Computed values

r2SCAN+rVV10 run on Ba₆IrO (P-31m) finished: formation energy = -0.73 eV per atom
r2SCAN+D3(BJ) run on C₄N₅S₃ (P-1) finished: cell parameter a = 4.156 Å, unit-cell edge length b = 8.408 Å, lattice constant c = 9.909 Å, ρ = 2.193 g/cm³, average nearest-neighbour interatomic distance = 1.427 Å, minimum first-shell distance around S = 1.619 Å [observed: a = 4.446, b = 8.407, c = 9.671 Å (single crystal, 293 K, single-crystal X-ray diffraction, on the paper's own axes)]